Simulation summary

At the HSE06@PBE level, cubic K2PtBr6 (Fm-3m) shows a calculated electronic band gap of 2.09 eV.
According to r²SCAN, PbSbAsO6 (No. 149) has a calculated electronic band gap of 2.65 eV.
At the HSE06 level, Li2TaNbO6 (No. 146) shows a calculated electronic band gap of 5.69 eV.
At the LDA level, a (110) film of CsI (about 10 Å thick, with Rb for the outermost Cs) shows a calculated electronic band gap of 3.00 eV.
According to PBEsol, tetragonal rutile stannic oxide has a calculated electronic band gap of 0.61 eV. Experimentally, it has a band gap of 3.5 eV (approximate).
At the PBE0 level, the (11-20) surface of Sc3InN4 (R-3m) (8.0 Å film) shows a calculated electronic band gap of 2.07 eV.
According to r2SCAN+D3(BJ), a 2D sheet of Janus SnSSe (2 ML) has a calculated electronic band gap of 1.11 eV. In the lab, SnSSe (alloy, P-3m1) shows a band gap of 1.59 eV (nanostructure, diffuse reflectance).
According to LDA, the (111) face of copper(I) oxide (No. 224) (9.7 Å thick film) has a calculated electronic band gap of 0.63 eV. Measurements on bulk Cu2O (Pn-3m) find a band gap of 2.1 eV (direct).
At the PBEsol level, Sc2AlN3 (C2/c) shows a calculated electronic band gap of 0.42 eV.
At the LDA level, a sheet of SnGe3S2Se2 (Pm) (2 layers) shows a calculated electronic band gap of 1.06 eV.
At the HSE06+D3(BJ) level, the (010) surface of SnGeN2 (Ima2) (7.7 Å film) shows a calculated electronic band gap of 2.09 eV.
At the r²SCAN level, LaSb2 (Cmce) shows a calculated electronic band gap of 0.00 eV. As measured, it has a band gap of 0 eV (a metal, no gap).
At the HSE06 level, the (11-20) surface of layered hexagonal AlN (P63/mmc) (8.3 Å film) shows a calculated electronic band gap of 3.08 eV. In experiments on bulk AlN (hexagonal), the band gap is 6.2 eV (300 K, direct).
At the HSE06@PBE level, Ga3As2Sb (Imm2) shows a calculated electronic band gap of 0.79 eV.
According to PBE, Te2Se (No. 1) has a calculated electronic band gap of 0.34 eV.
According to HSE06, a (0001) film of MgTiO3 (about 9 Å thick, with Ge for the outermost Ti) has a calculated electronic band gap of 5.08 eV.
According to B3LYP, HfZrSn3S5Se5 (No. 156) has a calculated electronic band gap of 1.52 eV.
According to PBEsol, Ce4IrRuFe2Si4 (No. 121) has a calculated electronic band gap of 0.00 eV.
At the PBE level, the (11-20) surface of B2AlAsSb2 (P3m1) (7.6 Å film) shows a calculated electronic band gap of 0.40 eV.
According to PBEsol, the (10-10) face of hexagonal close-packed palladium (14.1 Å thick film) has a calculated electronic band gap of 0.00 eV. When bulk Pd (Fm-3m) is measured, the band gap is 0 eV (a metal, no gap).
At the GLLB-SC level, the (100) face of β-GaAlO3 (17.7 Å thick film) shows a calculated electronic band gap of 5.68 eV. In experiments on GaAlO3 (alloy, R-3c), the band gap is 6.45 eV (film, XPS energy-loss onset).
According to PBEsol, MgOsO3 (No. 167) has a calculated electronic band gap of 0.00 eV.
According to LDA, ordered Sc0.8In0.2N (No. 166) has a calculated electronic band gap of 0.31 eV.
At the PBE level, CuAlTe2 (I-42d) shows a calculated electronic band gap of 1.02 eV. When CuAlTe2 (I-42d) is measured, the band gap is 2.06 eV (chalcopyrite, 300 K).
At the GW (G0W0@PBE) level, Hf2ZrTiO8 (No. 121) shows a calculated electronic band gap of 5.23 eV.
According to HSE06@PBE, the (010) face of GeSiN2O (No. 9) (11.4 Å thick film) has a calculated electronic band gap of 3.72 eV.
At the PBE level, the (100) face of NiPtGeSi (No. 31) (3.6 Å thick film) shows a calculated electronic band gap of 0.00 eV.
At the LAK level, Ba3Zr2SnO9 (No. 164) shows a calculated electronic band gap of 4.67 eV.
According to HSE06@PBE, zinc-blende CdTe (F-43m) has a calculated electronic band gap of 1.46 eV. In the lab, it shows a band gap of 1.47 eV (300 K).
At the r²SCAN level, FeCoNi2B2 (Fmm2) shows a calculated electronic band gap of 0.00 eV.
According to PBE, the (100) face of CrB-type strontium monosilicide (9.6 Å thick film) has a calculated electronic band gap of 0.00 eV.
At the HSE03 level, the (110) surface of beta-Y2Si2O7 (C2/m) (16.1 Å film) shows a calculated electronic band gap of 5.61 eV.